Calculated properties

Formula	Symmetry	Method	Modulus of elasticity in shear [GPa]	Young's modulus E [GPa]	measured
La₂Ti₄O₁₁ (lanthanum titanium oxide)	P6₃	r²SCAN	74	194	-
alpha-Cr₂O₃	-	r²SCAN	118	304	shear modulus 123.2 GPa (eskolaite, single crystal, 298 K, isotropic average), Young's modulus 314 GPa (experimental value quoted through Pina et al.)
SmAcBe₂O₅ (samarium actinium beryllium oxide)	C2	r²SCAN	80	203	-
3R-WS2	R3m	r²SCAN+D4	40	98	WS2 (P63/mmc): Young's modulus 302.4 GPa (monolayer)